Computed values

magnesium sulphide (No. 215)
functional: r2SCAN
density ρ: 1.81 g cm⁻³
decomposition energy (negative if stable): 239 meV atom⁻¹
E_coh: 3.77 eV/atom
lab value: MgS (Fm-3m): density 2.68 g/cm³ (pycnometry), cohesive energy 4.04 eV per atom (with the zero-point energy taken out)

KTlBr4 (No. 88)
functional: r2SCAN+rVV10
shear modulus: 6 GPa
elastic modulus: 16 GPa

beta-silylpotassium
functional: r2SCANh
theoretical minimum direct band gap: 2.85 eV
density ρ: 1.47 g cm⁻³
decomposition energy (negative if stable): 43 meV atom⁻¹

Mg3Ru2In5 (No. 214)
functional: r2SCAN
ΔEf: -0.16 eV/atom

KCo4O8 (I4/m)
functional: r2SCAN
compression modulus: 186 GPa

W3Se5S5 (No. 1)
functional: r2SCAN+rVV10
ΔEf: -0.58 eV/atom

Pt3P4 (No. 1)
functional: r2SCAN+rVV10
magnetic moment: 0.00 Bohr magnetons per atom

HfVZn2 (No. 160)
functional: r2SCAN
remark: the magnetic order is undecided
maximum on-site magnetic moment: 2.51 μB
magnetization: 0.11 T
absolute value of the spin polarization at EF: 3 %

Cu2MnSnO4 (No. 12)
functional: r2SCAN+U
ΔEf: -1.44 eV/atom

Nd3Tb3CrBiTe (No. 174), (12-30) face
functional: r2SCAN
γ_surf: 0.86 J/m2

W2MoN3 (No. 189)
functional: r2SCAN
density ρ: 13.78 g cm⁻³
E_coh: 6.24 eV/atom
electronic DOS g(EF): 0.508 per eV per atom

Mn2SiN (No. 194)
functional: r2SCAN
volume: 11.3 Å^3/atom

RbBC8 (P-62m)
functional: r2SCAN
ΔEf: -0.10 eV/atom

Nb3N2 (No. 193)
functional: r2SCAN
density ρ: 8.17 g cm⁻³
decomposition energy (negative if stable): 221 meV atom⁻¹
E_coh: 6.72 eV/atom
electronic DOS g(EF): 0.73 per eV per atom

CoGeS3 (No. 20)
functional: r2SCAN
density ρ: 3.59 g cm⁻³
decomposition energy (negative if stable): 23 meV atom⁻¹
E_coh: 3.93 eV/atom

Co2MnSi (No. 63)
functional: r2SCAN
shear modulus: 126 GPa
elastic modulus: 320 GPa

Ni3Ga2Ge (No. 187)
functional: r2SCAN
density ρ: 7.77 g cm⁻³
decomposition energy (negative if stable): -13 meV atom⁻¹
E_coh: 4.29 eV/atom
electronic DOS g(EF): 0.50 per eV per atom

LiScTe2 (No. 164)
functional: r2SCAN+rVV10
ΔE_rxn for Te(s) release: 2.12 eV per Te atom
relative mass loss Δm/m0 for the first Te removal step: 12.5 %

SrAgCuSiSe4 (No. 82)
functional: DD-r2SCANH with spin-orbit coupling
offset of the lowest direct gap above the band gap computed with DD-r²SCANH: 0.45 eV

Mn2GaC MAX phase
functional: r2SCAN
ΔEf: -0.17 eV/atom

ZnMo2O5 (No. 156)
functional: r2SCAN+U
maximum on-site magnetic moment: 1.14 μB
magnetization: 0.00 T
magnetic energy difference ΔE = E_other − EFM (lowest-energy other order): -5 meV per magnetic atom

Zr10CoPd10Pb9Bi (Pmm2)
functional: r2SCAN
remark: the magnetic order is undecided
magnetic moment: 0.06 Bohr magnetons per atom

MgFeCu2 (No. 8)
functional: r2SCAN
remark: the magnetic order is undecided
magnetic moment: 0.67 Bohr magnetons per atom

SrCrCoPdP3 (Cmc21)
functional: r2SCAN
ΔEf: -0.63 eV/atom

TiSi2O5 (No. 1)
functional: r2SCAN+U
remark: the magnetic order is undecided
maximum on-site magnetic moment: 0.77 μB
magnetization: 0.09 T
magnetic energy difference ΔE = E_other − EFM (lowest-energy other order): 0.0 meV per magnetic atom

Cr2ZnGe (P63/mmc)
functional: r2SCAN
maximum on-site magnetic moment: 3.13 μB
magnetization: 0.00 T
absolute value of the spin polarization at EF: 0.00 %
magnetic energy difference ΔE = E_other − EFM (lowest-energy other order): -417.8 meV per magnetic atom

Fe4AlGeO8 (No. 198)
functional: r2SCAN
magnetic moment: 0.50 Bohr magnetons per atom

RbB2F7 (No. 1)
functional: r2SCAN
ΔEf: -3.14 eV/atom

HfPdGe (No. 189)
functional: r2SCAN
volume: 16.9 Å^3/atom

(H3O)Fe2O(AsF5)(AsF6)3F2 (No. 12)
functional: r2SCAN+U+rVV10
magnetic energy difference ΔE = E_other − EFM (lowest-energy other order): -228 meV per magnetic atom

Sn3SiO5 (No. 174)
functional: r2SCAN+rVV10
ΔEf: -1.84 eV/atom

Ti3Cu3Sb4 (No. 166)
functional: r2SCAN+rVV10
volume: 19.4 Å^3/atom